Task: estimate the PBE+U result for GaPt₂Gd₆ (Immm).
Answer: lattice parameter a 9.464 Å, unit-cell edge length b 9.735 Å and lattice parameter c 10.59 Å

Q: What does DFT (PBEsol) give for Cd2SSe (P3m1) (+1.5% uniaxial strain along [0001])?
A: The lattice parameter a is 4.183 Å, the lattice parameter c is 6.969 Å, the density is 5.280 g/cm3, the ⟨dNN⟩ is 2.553 Å, the minimum distance from Cd to its nearest neighbors is 2.529 Å and the longest Cd bond length in the first coordination shell is 2.645 Å.

Task: estimate the PBE+D3(BJ) result for W₃MoS₆Se₂ (Cm) (uniaxial [001] strain of -0.8%).
Answer: lattice parameter a 25.19 Å, unit-cell edge length b 3.188 Å, lattice parameter c 5.469 Å, density 7.730 g/cm3, ⟨dNN⟩ 2.421 Å and minimum distance from S to its nearest neighbors 2.389 Å

Task: estimate the DFT-LDA result for Li2SeO (P63mc).
Answer: lattice parameter a 3.618 Å, lattice parameter c 8.797 Å, density 3.625 g/cm3 and ⟨dNN⟩ 2.101 Å

Task: estimate the DFT (PBEsol) result for BaLa2ZrO6 (P21/c) (-3% uniaxial strain along [010]).
Answer: lattice parameter a 10.34 Å, unit-cell edge length b 5.365 Å, lattice parameter c 6.047 Å, density 5.967 g/cm3, ⟨dNN⟩ 2.208 Å and minimum distance from O to its nearest neighbors 2.081 Å

Task: estimate the DFT (PBE) result for Rh₃IrMn₁₁ (Fm3̄m).
Answer: lattice parameter a 12.06 Å

Task: estimate the r2SCAN meta-GGA result for PdAu3Sn (P3m1) (-2.25% biaxial strain in the (0001) plane).
Answer: lattice parameter a 4.382 Å, lattice parameter c 5.831 Å, density 13.98 g/cm3, ⟨dNN⟩ 2.721 Å, minimum distance from Sn to its nearest neighbors 2.745 Å and longest Sn bond length in the first coordination shell 3.280 Å

Measurements on GaCaN (P4/nmm) find a = 3.57, c = 7.558 Å (diffraction). Measurements on GaCaN (phase not stated) find a density of 4.268 g/cm³ (tetragonal, X-ray density).
Q: What does DFT (PBEsol) give for GaCaN (P4/nmm)?
A: The lattice parameter a is 3.539 Å, the lattice parameter c is 7.466 Å, the density is 4.398 g/cm3, the ⟨dNN⟩ is 2.027 Å, the minimum distance from N to its nearest neighbors is 1.845 Å and the longest N bond length in the first coordination shell is 1.845 Å.

Q: What does DFT (PBEsol) give for Nb₃W₂ (Fmmm) ((001)-plane biaxial strain: +2%)?
A: The lattice parameter a is 3.268 Å, the unit-cell edge length b is 4.621 Å, the lattice parameter c is 22.44 Å, the density is 12.67 g/cm3, the ⟨dNN⟩ is 2.743 Å and the minimum distance from W to its nearest neighbors is 2.681 Å.

Q: What does rev-vdW-DF2 give for ReSnTe4 (P3m1)?
A: The lattice parameter a is 3.972 Å, the lattice parameter c is 12.45 Å, the density is 7.960 g/cm3 and the ⟨dNN⟩ is 2.840 Å.

Q: What does DFT (PBEsol) give for AgCrSeTe (R3m)?
A: The lattice parameter a is 4.307 Å, the lattice parameter c is 19.58 Å, the density is 5.805 g/cm3, the ⟨dNN⟩ is 2.450 Å, the minimum distance from Ag to its nearest neighbors is 2.547 Å and the longest Ag bond length in the first coordination shell is 2.793 Å.

Q: What does rev-vdW-DF2 give for WSeTe (P3m1) (-1.2% biaxial strain in the (0001) plane)?
A: The lattice parameter a is 3.377 Å, the lattice parameter c is 27.52 Å, the density is 9.539 g/cm3, the ⟨dNN⟩ is 2.618 Å, the minimum distance from W to its nearest neighbors is 2.545 Å and the longest W bond length in the first coordination shell is 2.719 Å.

Task: estimate the DFT (PBE) result for GeTi2O6 (C222).
Answer: lattice parameter a 5.702 Å, unit-cell edge length b 9.760 Å, lattice parameter c 6.221 Å, density 2.536 g/cm3 and ⟨dNN⟩ 1.784 Å

Task: estimate the DFT (PBE) result for Er2Fe3Ge5 (Ibam).
Answer: lattice parameter a 9.528 Å, unit-cell edge length b 12.08 Å and lattice parameter c 5.582 Å

Q: What does PBE+U give for V₃NaK₂F₁₂ (R3̄m)?
A: The lattice parameter a is 7.616 Å and the lattice parameter c is 17.77 Å.

Q: What does PBE+D3(BJ) give for InVTe4 (P2/m) (+0.75% biaxial strain in the (001) plane)?
A: The lattice parameter a is 6.072 Å, the unit-cell edge length b is 3.684 Å, the lattice parameter c is 7.388 Å, the density is 6.838 g/cm3, the ⟨dNN⟩ is 2.724 Å and the minimum distance from Te to its nearest neighbors is 2.658 Å.

Task: estimate the r2SCAN meta-GGA result for W₄V₃N₇ (P3m1) (uniaxial [0001] strain of -0.8%).
Answer: lattice parameter a 2.819 Å, lattice parameter c 19.25 Å, density 12.36 g/cm3, ⟨dNN⟩ 2.117 Å, minimum distance from V to its nearest neighbors 2.071 Å and longest V bond length in the first coordination shell 2.112 Å

Task: estimate the DFT (PBEsol) result for ZnMg₃Cd₄Te₈ (I4̄m2) (at p = 1 GPa).
Answer: lattice parameter a 9.030 Å, lattice parameter c 12.67 Å, density 5.170 g/cm3, ⟨dNN⟩ 2.723 Å, minimum distance from Zn to its nearest neighbors 2.647 Å and longest Zn bond length in the first coordination shell 2.647 Å

Q: What does DFT (PBEsol) give for NbWMo5 (Fmm2)?
A: The lattice parameter a is 3.146 Å, the unit-cell edge length b is 4.455 Å, the lattice parameter c is 31.22 Å, the density is 11.49 g/cm3, the ⟨dNN⟩ is 2.706 Å and the minimum distance from W to its nearest neighbors is 2.708 Å.

Task: estimate the DFT (PBEsol) result for Mo₂Ti₂C₃ (R3m) ((0001)-plane biaxial strain: +1%).
Answer: lattice parameter a 3.047 Å, lattice parameter c 29.51 Å, density 6.795 g/cm3, ⟨dNN⟩ 2.119 Å, minimum distance from Mo to its nearest neighbors 2.143 Å and longest Mo bond length in the first coordination shell 2.216 Å

Q: What does DFT (PBE) give for an atomically thin sheet of VHfS₄?
A: The lattice parameter a is 3.455 Å, the unit-cell edge length b is 6.001 Å, the ⟨dNN⟩ is 2.430 Å and the distance between the outermost atomic planes is 2.954 Å.

Task: estimate the r2SCAN meta-GGA result for AlGa₅N₆ (R3) ((0001)-plane biaxial strain: -2.4%).
Answer: lattice parameter a 5.365 Å, lattice parameter c 15.66 Å, density 5.864 g/cm3, ⟨dNN⟩ 1.897 Å, minimum distance from Al to its nearest neighbors 1.862 Å and longest Al bond length in the first coordination shell 1.892 Å

Experiment gives MnS (Fm-3m) at ambient pressure a density of 4 g/cm³ (green form).
Task: estimate the DFT (PBE) result for MnS (P6₃/mmc) (at p = 15 GPa).
Answer: lattice parameter a 3.192 Å, lattice parameter c 5.550 Å, density 5.899 g/cm3, ⟨dNN⟩ 2.307 Å, minimum distance from S to its nearest neighbors 2.307 Å and longest S bond length in the first coordination shell 2.307 Å

Experiment gives GaN (F-43m) a = 4.5 Å (zincblende, 298 K) and a density of 6.095 g/cm³ (zincblende).
Q: What does r2SCAN meta-GGA give for cubic GaN?
A: The lattice parameter a is 4.498 Å, the density is 6.112 g/cm3, the ⟨dNN⟩ is 1.948 Å, the minimum distance from N to its nearest neighbors is 1.948 Å and the longest N bond length in the first coordination shell is 1.948 Å.